GGA-PBE predicts that AlB2-type ScB2 (P6/mmm) has a ΔHf of -0.84 eV per atom. As measured, it has a formation enthalpy of -307 kJ/mol (298 K, solute-solvent drop calorimetry).
GGA-PBEsol predicts that hexagonal La₂O₂S has a ΔHf of -3.21 eV per atom. In experiments on it, the formation enthalpy is -1724 kJ/mol (powder, average of compiled experimental values).
RPBE predicts that Ba(IO3)2·H2O (C2/c) has a ΔHf of -0.91 eV per atom. When it is measured, the formation enthalpy is -1337 kJ/mol for Ba(IO3)2(H2O) (monoclinic, 298 K).
vdW-DF-cx gives sulvanite Cu₃NbSe₄ a ΔHf of -0.46 eV per atom.
PET-OMATPES (a learned potential that was trained on r2SCAN), at its own relaxed structure and not DFT's predicts that OsO2 (P42/mnm) has a ΔHf of -0.98 eV per atom. When it is measured, the formation enthalpy is -295.8 kJ/mol, or -1.022 eV/atom (298.15 K, solid-electrolyte emf with DSC heat capacity).
OFR2 predicts that rock-salt TiN (Fm-3m) has a ΔHf of -1.95 eV per atom. Measurements on it find a formation enthalpy of -80.5 kcal/mol (face-centred cubic).
r²SCAN predicts that Heusler Co₂TiSi has a ΔHf of -0.69 eV per atom. Measurements on it find a formation enthalpy of -0.636 eV per atom (give or take 0.018, at 298 K, by direct synthesis calorimetry).
LDA gives CdI2-type GeI₂ a ΔHf of -0.32 eV per atom. When it is measured, the formation enthalpy is -77.83 kJ/mol (powder, 298 K, solution calorimetry).
GGA-PBEsol predicts that RuO₂ (Pa3̄) has a ΔHf of -1.06 eV per atom. Experiment gives RuO2 (tetragonal, P42/mnm) a formation enthalpy of -305 kJ/mol (298 K).
HSE predicts that ZrCl4 (P2/c) has a ΔHf of -1.97 eV per atom. In the lab, it shows a formation enthalpy of -980.5 kJ/mol (single crystal, 298 K).
GGA-PBE predicts that ferruccite (NaBF₄) has a ΔHf of -2.95 eV per atom. In the lab, it shows a formation enthalpy of -1844.7 kJ/mol (298 K).
revPBE+D3 gives Ag₃PO₄ (P4̄3n) a ΔHf of -0.96 eV per atom. Measurements on Ag3PO4 (P-43n) find a formation enthalpy of -988.31 kJ/mol.
BEEF-vdW, with its ensemble's spread predicts that H₃PO₄ (P2₁/c) has a ΔHf of -1.46 eV per atom. In experiments on H3PO4 (P21/c), the formation enthalpy is -1279 kJ/mol (single crystal, 298.15 K, relative to white phosphorus).
HSE06+D3 gives Zn₂In₂S₅ (R3m) a ΔHf of -0.75 eV per atom.
r2SCAN0 predicts that 2H-SnS2 (P-3m1) has a ΔHf of -0.49 eV per atom. Measurements on it find a formation enthalpy of -148 kJ/mol (CdI2 type).
BEEF-vdW predicts that chalcopyrite AgInS₂ has a ΔHf of -0.45 eV per atom.
HSE06+D3 gives CdSnP₂ chalcopyrite a ΔHf of -0.13 eV per atom. Experimentally, it has a formation enthalpy of -89.8 kJ/mol, or -0.233 eV/atom.
vdW-DF2 gives YbTe (Fm-3m) a ΔHf of -1.51 eV per atom.
LAK gives LaNi (Cmcm) a ΔHf of -0.14 eV per atom. Experimentally, it has a formation enthalpy of -49.6 kJ/mol (CrB type).
r2SCANh gives Tl2S (R3) a ΔHf of -0.45 eV per atom. Experiment gives Tl2S (anti-CdI2 type) a formation enthalpy of -97 kJ/mol.
PBE0 gives L21 Ni₂HfAl a ΔHf of -0.64 eV per atom. Measurements on Ni2HfAl (Fm-3m) find a formation enthalpy of -232.8 kJ/mol, or -0.6032 eV/atom (high-temperature direct synthesis calorimetry).
PBE0 predicts that PrLuSe₃ (Cmcm) has a ΔHf of -2.13 eV per atom.
LAK gives USi₃ (Pm3̄m) a ΔHf of -0.22 eV per atom. As measured, it has a formation enthalpy of -31.6 kcal/mol (298 K).
r2SCAN0 gives Na5Al3F14 (P4/mnc) a ΔHf of -3.62 eV per atom. In the lab, it shows a formation enthalpy of -7581.4 kJ/mol (chiolite, single crystal, 298.15 K, solid-electrolyte emf).